First-principles data

Q: What does hybrid DFT (HSE06) give for Ba₂RuTaO₆ in P4/mmm?
A: The highest spin moment of any atom is 0.795 Bohr magnetons.

Task: estimate the PBE+U result for CaCoSn₂O₆ in C2/c.
Answer: highest spin moment of any atom 2.730 Bohr magnetons

Q: What does PBE+U give for Ba₄MnOs₂O₁₂ in R3m?
A: The highest spin moment of any atom is 4.390 Bohr magnetons.

Q: What does PBE+U give for CdMnVO₄ in Cmcm?
A: The highest spin moment of any atom is 4.540 Bohr magnetons.

Task: estimate the DFT (LDA) result for CaMnAsBi in I4/mmm (+4.5% biaxial strain in the (001) plane, other dimensions held).
Answer: highest spin moment of any atom 4.102 Bohr magnetons

Q: What does DFT (r2SCAN) give for CsFeTe₂O₆ in P6₃mc?
A: The highest spin moment of any atom is 4.160 Bohr magnetons.

Task: estimate the hybrid DFT (HSE06) result for CdMn₂Te₃ in P3m1 ([0001] axis strained uniaxially by +1%).
Answer: highest spin moment of any atom 4.431 Bohr magnetons

In the lab, unstrained CuCrO2 (R-3m) shows an ordered moment of 2.8 μB (single crystal, for Cr, 5 K, neutron diffraction).
Q: What does DFT (PBEsol) give for CuCrO2 in C2/m (on the lattice of PdCrO2)?
A: The highest spin moment of any atom is 2.236 Bohr magnetons.

Task: estimate the DFT (r2SCAN) result for Li6Fe5NiO12 in C2/m.
Answer: highest spin moment of any atom 4.120 Bohr magnetons

Q: What does hybrid DFT (HSE06) give for GdYPt₂Sn₂ in R3m?
A: The highest spin moment of any atom is 6.992 Bohr magnetons.

Q: What does DFT (PBE) give for HfFeIn in P2₁/m?
A: The highest spin moment of any atom is 1.020 Bohr magnetons.

Q: What does DFT (PBE) give for LiCo₆P₄ in P6̄m2?
A: The highest spin moment of any atom is 0.000 Bohr magnetons.

Task: estimate the DFT (r2SCAN) result for Mn4CoVO8 in P-1.
Answer: highest spin moment of any atom 4.460 Bohr magnetons

Q: What does DFT (PBEsol) give for MnZnAl₄Te₈ in C2 (ε_biax = +1% in the (001) plane)?
A: The highest spin moment of any atom is 4.103 Bohr magnetons, the E_strained − E_unstrained is 0.963 meV atom⁻¹ and the ⟨σ_∥⟩ (tension positive) is 0.505 GPa.

Experimentally, Li2CoCl4 (Cmmm) has an ordered moment of 2.19 μB (for Co, in a crystal that orders only below 7 K, at 3.5 K, by neutron diffraction, on a powder).
Q: What does DFT (PBE) give for Li₂CoCl₄ in Cmmm ([010] axis strained uniaxially by +0.5%)?
A: The highest spin moment of any atom is 2.444 Bohr magnetons.

Task: estimate the WC result for Cs₂NaFeF₆ in Fm3̄m.
Answer: highest spin moment of any atom 4.115 Bohr magnetons

Q: What does rev-vdW-DF2 give for BiCoO₂S in Pmm2 (at 3 GPa)?
A: The highest spin moment of any atom is 1.663 Bohr magnetons.

Task: estimate the DFT (r2SCAN) result for Fe4SiO7 in P3.
Answer: highest spin moment of any atom 3.970 Bohr magnetons

Task: estimate the DFT (LDA) result for a 2D sheet of NiSnO₂Cl₂ (uniaxially strained by +1.5% along a shortest lattice vector, transverse dimensions unchanged).
Answer: highest spin moment of any atom 1.464 Bohr magnetons and E_strained − E_unstrained 1.670 meV atom⁻¹

Q: What does PBE+U give for Cs2NaFe3F12 in C2/m?
A: The highest spin moment of any atom is 4.420 Bohr magnetons.

In the lab, LaTiO3 (orthorhombically distorted perovskite, Pnma) shows an ordered moment of 0.46 μB (for Ti, neutron scattering).
Q: What does DFT (PBE) give for LaTiO3 in P-3m1?
A: The highest spin moment of any atom is 0.889 Bohr magnetons.

Task: estimate the DFT (PBEsol) result for Hf₂TiVO₈ in Cm (ε_biax = +2% in the (100) plane).
Answer: highest spin moment of any atom 0.716 Bohr magnetons, E_strained − E_unstrained 8.110 meV atom⁻¹ and ⟨σ_∥⟩ (tension positive) 4.937 GPa

Task: estimate the DFT (PBEsol) result for SrFe₂ZrO₆ in R32.
Answer: highest spin moment of any atom 3.685 Bohr magnetons

Experiment gives CuAlCr4S8 (F-43m) at ambient pressure an ordered moment of 2.2 μB (for Cr, 2 K, powder neutron diffraction).
Task: estimate the TASK result for CuAlCr₄S₈ in F4̄3m (at 6 GPa).
Answer: highest spin moment of any atom 3.015 Bohr magnetons